Calculated properties

CrSi2N4 (P6_3/mmc, No. 194) / DFT-r2SCAN / enthalpy of formation -1.0 eV/atom
YFe2B2 (I4/mmm, No. 139), compare: mixture / RPBE / RPBE equilibrium volume 12.57 Å³ per atom / RPBE enthalpy of formation ΔHf at 0 K -0.419 eV/atom / maximum local magnetic moment (RPBE) 0.74 Bohr magnetons
MgZrN2 (I4_1/amd, No. 141) / DFT-HSE06 / net spin moment 0.0 μ_B/atom
Ni3S2 (Pc) / DFT-r2SCAN / enthalpy of formation -0.4 eV/atom [observed: Ni3S2 (heazlewoodite, R32): formation enthalpy = -216.3 kJ/mol (298.15 K)]
BaCuSn2 (Cmcm, No. 63) / DFT-PBE / mean atomic volume 28 Å³ per atom
FeVS2 (P-3m1, No. 164) / DFT-r2SCAN / largest atom-resolved magnetic moment 3.28 Bohr magnetons / saturation magnetization 0.00 T / E(lowest non-FM order) − E(FM) -172 meV per magnetic atom
MnIr (I4_1/amd, No. 141) / DFT-r2SCAN / enthalpy of formation -0.4 eV/atom
AgBiSCl2 (Cmcm, No. 63) / DFT-PBE / mean atomic volume 25 Å³ per atom [observed: volume = 24.02 Å³/atom (diffraction)]
1T-platinum(IV) selenide (P-3m1, No. 164) / DFT-PBEsol / net spin moment 0.0 μ_B/atom
MnThN2 (P3_121, No. 152) / DFT-r2SCAN / enthalpy of formation -1.3 eV/atom
Hf3TaO4N3 (R3m, No. 160) / DFT-HSE06 / mean atomic volume 15 Å³ per atom
BaHgO2 (P63/mmc) / DFT-r2SCAN / mean atomic volume 23 Å³ per atom [observed: BaHgO2 (P6322): volume = 20.59 Å³/atom (diffraction)]